First-principles data

Fe2CuCo2NiGa2 in P-4m2
functional: SevenNet-l3i5 (machine-learned potential)
remark: without LO-TO splitting
highest phonon wavenumber at q = 0 (without LO–TO splitting): 261 cm-1

hexagonal Hf3GeC2 in P63/mmc
functional: PET-MAD-S 1.6 (machine-learned potential)
ΔHf: -1.02 eV/atom

tetragonal SrB2S4 in I4/m
functional: hybrid DFT (HSE06)
electron effective mass: 0.46 m₀

triclinic C2H18CdN2O12S2 in P-1, ε_biax = +0.8% in the (001) plane
functional: PET-OMat-S+D3(BJ) (machine-learned potential)
volume per atom: 9.1 Å3/atom
measured: unstrained C2H18CdN2O12S2 (P-1): volume = 9.09 Å³/atom (293 K, diffraction)